Simulation summary

- barium scandium oxide (BaSc₂O₄) in I4₁/amd, Cl substitutional on O, substitution level 1/16: r2SCAN+D3(BJ)-ATM calculated widest band gap in the vicinity of the Fermi level 2.930 eV, calculated HOMO-LUMO energy gap ΔE_HL 0.561 eV
- double perovskite strontium nickel tungstate in I4/m: r2SCAN calculated widest band gap in the vicinity of the Fermi level 2.240 eV, calculated HOMO-LUMO energy gap ΔE_HL 2.240 eV; vs experimental value: optical gap 3.17 eV (from a Tauc plot for direct transitions, at room temperature, by diffuse reflectance, on a powder)
- chalcopyrite magnesium silicon arsenide in I4̄2d, Pb substitutional on Mg, substitution level 1/10: vdW-DF3-opt1 calculated widest band gap in the vicinity of the Fermi level 0.471 eV, calculated HOMO-LUMO energy gap ΔE_HL 0.332 eV; vs experimental value: undoped MgSiAs2 (I-42d): band gap 1.83 eV
- YTaO4 in Pmn21, neutral Y vacancy, 24-atom cell: HSE06 calculated widest band gap in the vicinity of the Fermi level 2.701 eV, calculated HOMO-LUMO energy gap ΔE_HL 2.701 eV, total magnetic moment per cell 3 μ_B, maximum local spin moment 0.889 μ_B; vs experimental value: undoped YTaO4 (phase not stated): optical gap 5.0 eV (luminescence excitation spectrum)